DFT results

Task: estimate the HSE06 result for a neutral Ag-on-In antisite (Ag_In) (4-fold site) in Sr-Ag-In-Al compound Sr2Ag4In3Al (P-4m2) (simulation box of 30 atoms).
Answer: electronic density of states near the Fermi level (within about 0.4 eV) 0.423 states/eV per atom

Q: What does r2SCAN+rVV10 give for a (110) slab of VN (vanadium nitride) (I4_1md) (film thickness 6.6 Å)?
A: The IP is 3.26 eV.

Task: estimate the HSE06 result for WO2 (tungsten oxide) (Fm-3m) (remark: doubtful: it includes the strain energy of another functional's geometry).
Answer: formation enthalpy -1.22 eV per atom
Experimentally, WO2 (P21/c) has a formation enthalpy of -570 kJ/mol, or -1.97 eV/atom (298 K).

Q: What does PBEsol give for a Cd-on-Bi substitution (Cd_Bi) (next to 1 Bi and 3 Pd) in Pt-Pd-Bi compound PtPd3Bi8 (R-3) (1 in every 16 substituted)?
A: The electronic density of states near the Fermi level (within about 0.4 eV) is 0.471 states/eV per atom.

Task: estimate the HSEsol result for a free-standing 2D crystal of CuAsF5 (C2/c) (1L) (remark: not the ground state).
Answer: IP 9.52 eV

Q: What does PBEsol give for a (100) slab of TbTiSi (terbium titanium silicide) (P4/nmm) (film thickness 4.0 Å) (remark: doubtful)?
A: The electronic density of states near the Fermi level (within about 0.2 eV) is 3.258 states/eV per atom.

Q: What does r2SCAN+SOC give for the (11-20) surface of Ta4Al2CN (P-3m1) (7.5 Å film)?
A: The WF is 3.80 eV.

Q: What does r2SCAN+rVV10 give for an Al-on-Ga substitution (Al_Ga) in Ga4NPAs2 (I-42m) (1 in every 16 substituted)?
A: The calculated largest Eg near the Fermi energy is 0.644 eV and the calculated E_gap (HOMO-LUMO) is 0.644 eV.

Q: What does HSE06 give for a Si-on-B substitution (Si_B) (next to 3 As and 1 P) in B4NP2As (Cm) (1 in every 16 substituted) (remark: doubtful: it includes the strain energy of another functional's geometry)?
A: The substitution energy is 3.32 eV.

Task: estimate the PBEsol result for HfPdIn (P-62m).
Answer: formation enthalpy -0.58 eV per atom

Task: estimate the PBEsol result for the Nb-Rh compound Nb5Rh (P2/m).
Answer: bulk modulus B0 203 GPa

Task: estimate the r2SCAN result for a Se-on-Br substitution (Se_Br) in KIBr2 (R-3m) (1 in every 14 substituted).
Answer: net spin magnetisation per cell 1 Bohr magnetons and maximum spin magnetic moment on a single atom 0.398 Bohr magnetons

Q: What does PBEsol give for a neutral missing Si atom (v_Si) (site 6 of 6) in SnSi3C2Ge2 (Pm) (32-atom cell, chemical potentials of the pure elements)?
A: The defect formation enthalpy ΔHf is 2.48 eV.

Q: What does r2SCAN give for a (101) slab of V-Sn compound VSn2 (I4/mcm) (film thickness 6.2 Å)?
A: The WF is 4.37 eV.

Task: estimate the r2SCAN result for a Fe-on-Co substitution (Fe_Co) in HCoOCl (P6_3mc) (Fe doping level: 25%).
Answer: net spin magnetisation per cell 13 Bohr magnetons and maximum spin magnetic moment on a single atom 3.575 Bohr magnetons

Task: estimate the r2SCAN result for a Hf-on-Ta substitution (Hf_Ta) (next to 8 Nb) in Ta-Nb compound Ta4Nb5 (P-3m1) (1 in every 16 substituted).
Answer: a 4.689 Å, cell length c 8.560 Å, mean distance between the dopant and its 8 nearest neighbours 2.915 Å and relative variation of the volume per atom 0.531 %

Task: estimate the r2SCAN result for an Au-on-Ru substitution (Au_Ru) in Ta-Cr-Ru compound Ta2CrRu (Fm-3m) (1 in every 8 substituted).
Answer: a 6.256 Å, mean distance between the dopant and its 8 nearest neighbours 2.757 Å and relative variation of the volume per atom 0.932 %

Q: What does rev-vdW-DF2 give for Mg2SeI2 (R-3m)?
A: The calculated minimum direct band gap is 2.802 eV.

Task: estimate the PBEsol result for the Ag-Cu compound Ag2Cu5 (I4/mmm) (remark: without LO-TO splitting).
Answer: ω_max(Γ) 247 cm-1

Q: What does PBEsol give for the U-Pd-Sn compound UPdSn (P6_3/mmc)?
A: The electronic density of states near the Fermi level (within about 0.2 eV) is 1.400 states/eV per atom, the spin polarization near the Fermi level is 52.15 % and the maximum spin magnetic moment on a single atom is 2.168 Bohr magnetons.
In the lab, UPdSn (antiferromagnetic phase, P63mc) shows an ordered moment of 2 μB (for U).

Q: What does r2SCAN+D3(BJ) give for a free-standing 2D crystal of InAlS3 (indium aluminum sulfide) (C2/m) (1L)?
A: The E_vac − E_CBM is 5.05 eV.

Task: estimate the HSE06 result for Sc substituting for Y in Y2Co3Ge (R-3m) (1 in 8).
Answer: electronic density of states near the Fermi level (within about 0.4 eV) 0.484 states/eV per atom

Task: estimate the HSE06 result for GaAg2BO4(100) (I-4) (film thickness 7.3 Å).
Answer: IP 6.08 eV

Q: What does HSE06 give for a (010) slab of InGaAlP3 (indium gallium aluminum phosphide) (Cc) (film thickness 5.9 Å)?
A: The E_vac − E_CBM is 4.41 eV.

Q: What does PBEsol+SOC give for a Co-on-Sn substitution (Co_Sn) in SnSb2Te4 (R-3m) (1 in every 4 substituted) (remark: doubtful: the moment doesn't fit the electron count, so bands are partly filled on this k-mesh)?
A: The net spin magnetisation per cell is 2.598 Bohr magnetons, the maximum spin magnetic moment on a single atom is 1.796 Bohr magnetons and the largest single-atom μ_orb (magnitude) is 0.368 Bohr magnetons.

Task: estimate the LDA result for a Br-on-O substitution (Br_O) in cubic Sc2O3 (Ia-3) (1 in every 24 substituted).
Answer: net spin magnetisation per cell 1 Bohr magnetons and maximum spin magnetic moment on a single atom 0.387 Bohr magnetons

Task: estimate the PBEsol result for an Er-on-Nb substitution (Er_Nb) in monoclinic wolframite NbScO4 (1 in every 4 substituted).
Answer: a 4.853 Å, b-axis length 5.682 Å, cell length c 5.134 Å, mean distance between the dopant and its 6 nearest neighbours 2.137 Å and relative variation of the volume per atom 2.510 %

Task: estimate the optB86b-vdW result for a Ba-on-Mg substitution (Ba_Mg) (12-fold site) in anticotunnite Mg2Si (1 in every 16 substituted) (remark: doubtful: it includes the strain energy of another functional's geometry).
Answer: substitution energy 0.70 eV

Q: What does HSE06 give for elpasolite CrNaK2F6(110) (film thickness 5.8 Å)?
A: The calculated bandgap energy is 5.13 eV.

Q: What does HSE06 give for Sb substituting for Si (site 3 of 3) in Ti3Ta3Si4 (C2) (1 in 12) (remark: doubtful: it includes the strain energy of another functional's geometry)?
A: The substitution energy is 2.10 eV.

Task: estimate the WC result for a neutral missing Fe atom (v_Fe) in Fe-Rh-Al compound FeRh2Al3 (P4/mmm) (simulation box of 24 atoms).
Answer: electronic density of states near the Fermi level (within about 0.4 eV) 0.418 states/eV per atom

Q: What does WC give for W substituting for Ca in cubic CaSiO3 perovskite (Pm-3m) (1 in 8)?
A: The net spin magnetisation per cell is 4 Bohr magnetons and the maximum spin magnetic moment on a single atom is 2.540 Bohr magnetons.